DFT results

Task: estimate the SevenNet-l3i5 (machine-learned potential) result for a neutral Va(Se) center (site 3 of 3) in Hf₂Se₃Te (No. 156) (vs. pure elements, 24 atoms/cell) (remark: doubtful: it includes the strain energy of another functional's geometry).
Answer: ΔE_f 3.22 eV

Task: estimate the DFT-LDA result for a neutral Ba-on-Na antisite in Na2Li2Ba3SrH12 (P-4m2) (40-atom cell, from the pure elements) (remark: doubtful: it includes the strain energy of another functional's geometry).
Answer: ΔE_f 1.58 eV

Q: What does PET-OMAD-S (machine-learned potential) give for Br substituting for S (next to 1 Cd and 3 Zn) in CdZnS2 (P3m1) (1 in 18)?
A: The energy of substitution is 0.53 eV.

Q: What does GGA-PBE give for FePtPd (No. 1)?
A: The density of states within about 0.4 eV of the Fermi energy is 0.795 states/eV per atom, the electron spin polarization in an energy window around E_F is -46.68 % and the highest spin moment of any atom is 3.164 μB.

Q: What does DFT-LDA give for a neutral Va(O) center (site 2 of 6) in Zr₃NbO₈ (No. 25) (24-atom simulation cell)?
A: The average nearest-neighbor outward relaxation at the defect site is -0.079 angstrom and the largest atomic shift in the host crystal is 0.315 angstrom.

Q: What does r²SCAN+rVV10 give for HfWS₂Se₂ (No. 156)?
A: The density of states within about 0.4 eV of the Fermi energy is 0.152 states/eV per atom.

Task: estimate the GGA-PBEsol result for AlN(001) (No. 225) (thickness t = 8.1 Å).
Answer: surface formation energy 1.55 J/m^2

Q: What does GGA-PBE give for W substituting for Zr in C15 ZrMo2 (Fd-3m) (1 in 8)?
A: The density of states within about 0.4 eV of the Fermi energy is 0.676 states/eV per atom.

Q: What does DFT-LDA give for GeSi₃C₃Sn(11-20) (No. 156) (thickness t = 8.3 Å)?
A: The E_vac − E_CBM is 4.54 eV.

Task: estimate the GGA-PBE result for zinc-blende GaSb (No. 216).
Answer: G_H 25.73 GPa, polycrystalline Young's modulus (Hill) 64.53 GPa, single-crystal elastic constant C11 70.08 GPa, single-crystal elastic constant C12 30.54 GPa, single-crystal elastic constant C44 30.69 GPa and isotropic Poisson ratio (VRH) 0.254
As measured, GaSb (F-43m) has a shear modulus of 34.2 GPa (isotropic average of measured elastic constants), a Young's modulus of 85 GPa (polycrystal, 298 K), a C11 of 88.42 GPa (zincblende, 298 K), a C12 of 40.4 GPa (ZnS type, single crystal, adiabatic), a C44 of 43.2 GPa (zinc blende, 300 K) and a Poisson's ratio of 0.3 (sphalerite).

Task: estimate the PW91 result for ScGaF₆ (No. 148) (remark: doubtful).
Answer: hole effective mass (harmonic mean over directions) 4.445 m_0

Q: What does vdW-DF-cx give for a Sn(Al) center in Zr₄CdAlC₂ (No. 187) (biaxial ε_∥ = -0.75% on (0001), doping level 1/4) (remark: doubtful: it includes the strain energy of another functional's geometry)?
A: The energy of substitution is -0.95 eV.

Q: What does r²SCAN give for a Li(Hg) center (site 1 of 4) in CdHg₃Te₄ (No. 25) (1 out of 12)?
A: The unit-cell parameter a is 4.634 angstrom, the lattice constant b is 18.61 angstrom, the lattice parameter c is 6.490 angstrom, the mean distance between the dopant and its 4 nearest neighbours is 2.740 angstrom and the relative change in volume per atom is -1.524 %.

Q: What does PBE+D3(BJ) give for Se2S (C2) (remark: doubtful: the cell and its end members may not have kept one structure)?
A: The enthalpy of mixing ΔH_mix with respect to pure P3221 selenium and P3221 sulfur is 22.46 meV atom⁻¹.

Task: estimate the PET-MAD-S 1.6 (machine-learned potential) result for the (11-20) surface of PdAuSn2 (P-3m1) (8.5 Å film).
Answer: surface formation energy 0.90 J/m^2

Task: estimate the PBE+D3(BJ) result for a P(Se) center (next to 3 Ga) in InGaSe₂ (No. 186) (25% P-doped, under -1.5% (0001) epitaxial strain).
Answer: unit-cell parameter a 3.831 angstrom, lattice parameter c 15.86 angstrom, mean distance between the dopant and its 3 nearest neighbours 2.303 angstrom and relative change in volume per atom -3.903 %

Q: What does DFT-LDA give for Al₅PAs₄(100) (No. 119) (thickness t = 4.0 Å)?
A: The E_vac − E_CBM is 3.73 eV.

Q: What does r²SCAN give for a neutral As(P) center (site 6 of 6) in Al₅InGa₂P₆As₂ (No. 1) (32-atom simulation cell)?
A: The average nearest-neighbor outward relaxation at the defect site is 0.057 angstrom and the largest atomic shift in the host crystal is 0.061 angstrom.

Task: estimate the HSE06@PBE result for Al₃PAs₂ (No. 119).
Answer: theoretical largest energy gap near the Fermi level 2.106 eV and theoretical ε(lowest unoccupied) − ε(highest occupied) 2.106 eV

Task: estimate the PBE+U result for a neutral Li interstitial in ZnMn2O4 (I41/amd) (28-atom cell) (remark: not the ground state).
Answer: M_tot per cell 33 μB and highest spin moment of any atom 4.139 μB

Task: estimate the GGA-PBEsol result for ZrVC₂(11-20) (No. 166) (thickness t = 7.8 Å).
Answer: workfunction 3.67 eV

Task: estimate the GGA-PBEsol result for Ag₂In₂Te₃Se (No. 42).
Answer: atomic volume 31.5 Å³/atom

Task: estimate the GGA-PBE result for SnO₂(0001) (No. 154) (thickness t = 8.5 Å).
Answer: average nearest-neighbour interatomic distance 1.968 angstrom, film thickness t from the outermost nuclear positions 6.082 angstrom and closest atom–atom distance 1.932 angstrom

Task: estimate the GGA-PBE result for the (111) surface of L12 PdAu3 (Pm-3m) (7.1 Å film).
Answer: workfunction 5.24 eV